formula, symmetry, system, theory, volume [Å³ per atom], experimental value
HfWMo2N4, P2/m, at 4 GPa, GGA-PBE, 10.4, -
AlGa2As3, P3m1, -, PET-OMAD-S (machine-learned potential), 22.8, -
Ge2SbAsTe5, "P3m1, #156", -, rev-vdW-DF2, 28.8, -
zincospiroffite (Zn2Te3O8), -, -, PET-OMat-S (machine-learned potential), 15.6, volume = 14.82 Å³/atom (diffraction)